Calculated properties

Formula  Symmetry  System  Method  Remark  Result  expt.
TiCoSi  P-62m  Cd substituting for Ti, 1 in 9  HSE  doubtful: the average over energy may be far from the value at the Fermi level itself, and can even change the other way  DOS within ~0.4 eV of E$_F$ 0.346 states/eV per atom  -
antiperovskite Yb$_3$PbO  -  -  WC  doubtful: the average over energy may be far from the value at the Fermi level itself, and can even change the other way  DOS within ~0.4 eV of E$_F$ 7.745 states/eV per atom  -
Y$_2$Ni$_3$ZnGa$_4$  P$\bar{4}$m2  -  GGA-PBEsol  -  DOS within ~0.4 eV of E$_F$ 0.619 states/eV per atom  -
LuMn$_4$Al$_8$  C2/m  substitutional tin impurity at the aluminum site (14-fold site), 1 in every 16 substituted  GGA-PBEsol  -  DOS within ~0.4 eV of E$_F$ 0.677 states/eV per atom  -
CaZr$_2$Pd$_9$  P4/mmm  substitutional tantalum impurity at the zirconium site, 1 in every 4 substituted  GGA-PBEsol  -  DOS within ~0.4 eV of E$_F$ 0.358 states/eV per atom  -
HfTaV2Ge2  P4mm  -  HISS  -  DOS within ~0.4 eV of E$_F$ 0.271 states/eV per atom  -
NiCu$_2$Al$_4$  I4/mmm  -  HSE  -  DOS within ~0.4 eV of E$_F$ 0.181 states/eV per atom  -
Fe$_3$PtNi$_4$  I4/mmm  substitutional cobalt impurity at the platinum site, 1 in every 4 substituted  r²SCAN  -  DOS within ~0.4 eV of E$_F$ 0.559 states/eV per atom; spin polarisation in the vicinity of the Fermi level -51.70 %; cell spin magnetic moment 50.65 μ_B; maximum local spin moment 3.108 μ_B  -
RbMnAs  P4/nmm  -  OFR2  doubtful: this method may have relaxed the cell to another structure than the given one  DOS within ~0.4 eV of E$_F$ 0.386 states/eV per atom; maximum local spin moment 3.510 μ_B  ordered moment = 4.05 μB (for Mn, at 10.6 K, by neutron diffraction)
V$_8$Ru  I4/mmm  substitutional niobium impurity at the vanadium site (next to 2 Ru and 6 V), 1 in every 24 substituted  HSE12s  doubtful: the cells may differ in a second way, such as a distortion that only some of them made, so their differences needn't come from the stated change  DOS within ~0.4 eV of E$_F$ 0.858 states/eV per atom  -
Nb$_3$Si$_2$  P4/mbm  substitutional scandium impurity at the niobium site (6-fold site), 1 in every 18 substituted  HSEsol  -  DOS within ~0.4 eV of E$_F$ 0.407 states/eV per atom  -
NbV$_2$Ga$_2$  P4/mbm  -  LDA  -  DOS within ~0.4 eV of E$_F$ 0.608 states/eV per atom  -
Ti$_5$NbIr$_6$  Immm  -  HSE  -  DOS within ~0.4 eV of E$_F$ 0.416 states/eV per atom  -
L12 MnPt$_3$  Pm$\bar{3}$m  substitutional niobium impurity at the manganese site, 1 in every 8 substituted  GGA-PBEsol  doubtful  DOS within ~0.4 eV of E$_F$ 0.732 states/eV per atom  -
Ti3B4  C2/m  C substituting for B (3-fold site), 1 in 20  r2SCAN+rVV10  -  DOS within ~0.4 eV of E$_F$ 0.342 states/eV per atom  -
NbRuNiAl  I$\bar{4}$m2  substitutional iridium impurity at the ruthenium site, 1 in every 8 substituted  r²SCAN  -  DOS within ~0.4 eV of E$_F$ 0.647 states/eV per atom  -
Y$_2$Pt$_4$NiGa$_3$  C222  substitutional cadmium impurity at the gallium site (8-fold site), 1 in every 9 substituted  HSE  -  DOS within ~0.4 eV of E$_F$ 0.375 states/eV per atom  -
Mg$_4$RhNi  P4/mmm  neutral nickel vacancy, supercell of 24 atoms  GGA-PBEsol  -  DOS within ~0.4 eV of E$_F$ 0.423 states/eV per atom  -
Ag$_3$CuIn$_8$  P422  neutral silver self-interstitial, supercell of 24 atoms  HSE  -  DOS within ~0.4 eV of E$_F$ 0.294 states/eV per atom  -
TaWN  P3m1  neutral tantalum vacancy, supercell of 27 atoms  r²SCAN  -  DOS within ~0.4 eV of E$_F$ 0.434 states/eV per atom  -
Mo$_2$Ge$_3$  C2/m  -  OFR2  -  DOS within ~0.4 eV of E$_F$ 0.563 states/eV per atom  -
Zr$_5$Sn$_3$Si  P6$_3$/mcm  -  r2SCAN+D3(BJ)  -  DOS within ~0.4 eV of E$_F$ 0.541 states/eV per atom  -
Sn$_6$GeSi$_5$  Pm  neutral fluorine at an interstitial site, supercell of 24 atoms  r²SCAN  -  DOS within ~0.4 eV of E$_F$ 0.177 states/eV per atom  -
Ge$_6$Si$_5$C$_3$  Cm  substitutional boron impurity at the carbon site (next to 4 Ge), 1 in every 6 substituted  HSE  -  DOS within ~0.4 eV of E$_F$ 0.076 states/eV per atom  -
TaSn$_3$S$_4$Se$_4$  P2/m  neutral selenium vacancy (next to 1 Sn and 2 Ta), supercell of 24 atoms  rVV10  -  DOS within ~0.4 eV of E$_F$ 0.232 states/eV per atom  -
Sc$_3$ZrCo$_8$  R3m  substitutional cadmium impurity at the scandium site (next to 12 Co, 1 Sc and 3 Zr), 1 in every 9 substituted  r²SCAN  -  DOS within ~0.4 eV of E$_F$ 0.864 states/eV per atom; spin polarisation in the vicinity of the Fermi level -44.23 %; cell spin magnetic moment 27.05 μ_B; maximum local spin moment 1.604 μ_B  -
Ti6CSb  R-3  -  GGA-PBEsol  -  DOS within ~0.4 eV of E$_F$ 0.863 states/eV per atom  -
Ir2AuTe4  Fd-3m  point defect Br_Te, substitution level 1/32  r2SCAN+SOC  -  DOS within ~0.4 eV of E$_F$ 0.300 states/eV per atom  -
Nb$_4$VRu  Cmmm  -  r²SCAN  -  DOS within ~0.4 eV of E$_F$ 0.828 states/eV per atom; enthalpy of mixing ΔH$_{mix}$ from the Cmmm end members Nb$_5$Ru and V$_5$Ru 43.78 meV/atom  -
Mg4Zn3  P6/mmm  Cd substituting for Mg (14-fold site), 1 in 24  vdW-DF-C09  -  DOS within ~0.4 eV of E$_F$ 0.308 states/eV per atom  -
FeNi$_5$P  P4/mmm  substitutional ruthenium impurity at the iron site, 1 in every 4 substituted  r²SCAN  -  DOS within ~0.4 eV of E$_F$ 0.578 states/eV per atom; spin polarisation in the vicinity of the Fermi level -22.74 %; cell spin magnetic moment 19.32 μ_B; maximum local spin moment 3.402 μ_B  -
Sc$_3$Ga  Pm$\bar{3}$m  substitutional silicon impurity at the gallium site, Si doping level: 25%  WC  -  DOS within ~0.4 eV of E$_F$ 1.298 states/eV per atom  -